DFT results

DFT (PBEsol) predicts that Ba2CoTaO6 [P4/mmm] (at 12 GPa) has a volume of 11.9 Å³ per atom. DFT (r2SCAN) gives MoWN2 [P-3m1] (remark: doubtful: the cells may differ in a second way, such as a distortion that only some of them made, so their differences needn't come from the stated change) a volume of 10.0 Å³ per atom. MACE-MPA-0 (machine-learned potential) gives Ni2PtFe [P2/m] ((010) plane strained biaxially by +2.25%) a volume of 12.8 Å³ per atom. SevenNet-l3i5 (machine-learned potential) predicts that RuTiBa2O6 [Fm-3m] (initially in the Fm-3m phase) has a volume of 13.2 Å³ per atom. SevenNet-l3i5 (machine-learned potential) gives Al2GaPAs2 [P3m1] (uniaxial strain ε = -0.5% along [0001]) a volume of 22.5 Å³ per atom. DFT (PBEsol) gives aluminium antimonide (AlSb) [I-4m2] a volume of 22.7 Å³ per atom. Experimentally, AlSb (F-43m) has a volume of 28.86 Å³/atom (diffraction). SevenNet-0 (machine-learned potential) gives IrVO3 [R3c] (remark: not the ground state) a volume of 10.8 Å³ per atom. GFN1-xTB (tight binding) predicts that AlIn3N4 [R3m] ((10-10) plane strained biaxially by -2%) has a volume of 15.8 Å³ per atom.